Within PBEsol, orthorhombic NiCo2Mo3 (Cmmm) (in the Fe3Co2Ni lattice) is found to have a DOS within ~0.2 eV of E_F of 1.074 states/eV per atom.
Within rev-vdW-DF2, an atomically thin sheet of VSe2 is found to have a workfunction of 5.18 eV.
Within PET-MAD-S 1.6 (machine-learned potential), rhombohedral ordered In0.4Ga0.6P0.2Sb0.8 (R3m) (under biaxial strain of -2% in the (10-10) plane) is found to have a ΔE vs. the undeformed cell of 7.232 meV atom⁻¹ and a mean in-plane stress σ_∥ (positive = tensile) of -1.985 GPa.
When InTe (I4/mcm) is measured, the formation enthalpy is -71.2 kJ/mol, or -0.369 eV/atom (298.15 K, direct synthesis in a calorimetric bomb). cubic InTe (Pm-3m) was studied in revPBE (remark: doubtful: it includes the strain energy of another functional's geometry), where its E_form equals -0.05 eV atom⁻¹.
Within PBEsol, A7 Sb (remark: doubtful) is found to have a DOS within ~0.4 eV of E_F of 0.164 states/eV per atom.
monoclinic BaPCl (Cc) (under biaxial strain of -2% in the (001) plane) was studied in PET-OMAD-S (machine-learned potential), where its V/N equals 29.1 Å^3/atom.
Within LDA, rhombohedral MoSeTe (R3m) (+4.5% shear deformation between [1-100] and [0001]) is found to have a directional harmonic mean hole mass ⟨1/m_h*⟩⁻¹ of 1.056 m0.
trigonal CrPtAgF6 (P31c) was studied in PBE+U, where its max. atomic spin moment m_s equals 2.960 μB.
Within BLYP, monoclinic PtIrGeSi (Pm) (+3% (001) biaxial strain, out-of-plane dimension fixed) is found to have a DOS within ~0.2 eV of E_F of 0.192 states/eV per atom.
rhombohedral Al2CuIrSc4 (R-3m) (+1% (0001) biaxial strain, out-of-plane dimension fixed) was studied in SevenNet-0 (machine-learned potential), where its ΔE vs. the undeformed cell equals 2.285 meV atom⁻¹ and its mean in-plane stress σ_∥ (positive = tensile) equals 1.946 GPa.
Within PET-OMat-S+D3(BJ) (machine-learned potential), Ga6AlP7 (R3m) (+2% uniaxial strain along [11-20]) is found to have a V/N of 20.4 Å^3/atom.
In the lab, NiSb2O6 (P42/mnm) shows an ordered moment of 1.6 μB (for Ni, 1.5 K, neutron powder diffraction). Within PBEsol, rosiaite-type NiSb2O6 is found to have an elastic constant C44 of 59.24 GPa, a max. atomic spin moment m_s of 1.608 μB, a Poisson's ratio (Hill) of 0.298, an isotropic aggregate V_P of 6.065 km s⁻¹, an aggregate shear-wave velocity V_S of 3.251 km s⁻¹ and a θ_D from the mean sound velocity of 481.4 K.
one-dimensional long-period superstructure Cu3Pd (P4/mmm) (at p = 4.5 GPa) was studied in PBE, where its DOS within ~0.4 eV of E_F equals 0.291 states/eV per atom.
orthorhombic PbTiSrBaO6 (Pmm2) (+2.4% (001) biaxial strain, out-of-plane dimension fixed) was studied in PET-OMat-S (machine-learned potential), where its ΔE vs. the undeformed cell equals 14.04 meV atom⁻¹ and its mean in-plane stress σ_∥ (positive = tensile) equals 5.901 GPa.
Within PBEsol, HfTiO4 (P21) (-1.5% biaxial strain in the (001) plane) is found to have a V/N of 10.2 Å^3/atom.
Within MACE-MPA-0 (machine-learned potential), cubic RuSi2 (Fm-3m) (remark: without LO-TO splitting) is found to have an ω_max(Γ) of 265 1/cm.
In the lab, unstrained BiAuSr (P63/mmc) shows a volume of 28.80 Å³/atom (diffraction). Within SevenNet-l3i5 (machine-learned potential), hexagonal BiAuSr (P63/mmc) (under biaxial strain of -1% in the (10-10) plane) is found to have a V/N of 30.8 Å^3/atom.
trigonal ZrSSe (P3m1) was studied in GFN1-xTB (tight binding) (remark: doubtful: it relaxed to a cell whose proportions differ from the given one's by over 8%), where its DOS within ~0.4 eV of E_F equals 0.585 states/eV per atom.
Within PET-OMAD-S (machine-learned potential), trigonal LiNa2F3 (P-3m1) (remark: without LO-TO splitting) is found to have an ω_max(Γ) of 495 1/cm.
In the lab, Ge0.875Sn0.125 (alloy, diamond cubic, biaxially strained, Fd-3m) shows a highest zone-centre phonon of 291.1 cm⁻¹ (film, 300 K, Raman spectroscopy). trigonal ordered Ge0.875Sn0.125 (P3m1) (under biaxial strain of +1.5% in the (0001) plane) was studied in SevenNet-l3i5 (machine-learned potential) (remark: without LO-TO splitting), where its ω_max(Γ) equals 222 1/cm.
Within vdW-DF-C09, tetragonal LuLaMgSe4 (I4mm) is found to have a calculated band gap E_g of 1.09 eV.
orthorhombic AgCaO2 (Cmme) was studied in revPBE, where its calculated band gap E_g equals 0.00 eV.
Within LDA, trigonal Ti3WSe2Te6 (P3m1) (in the WMo3Se2Te6 lattice) is found to have a DOS within ~0.4 eV of E_F of 0.726 states/eV per atom.
An atomically thin sheet of NbWS3Se (uniaxial ΔL/L_0 = -1.5% along the in-plane direction orthogonal to a shortest lattice vector) was studied in PBE, where its DOS within ~0.2 eV of E_F equals 0.529 states/eV per atom, its ΔE vs. the undeformed cell equals 2.783 meV atom⁻¹ and its 2D uniaxial stress σ (positive in tension) equals -1.644 N/m.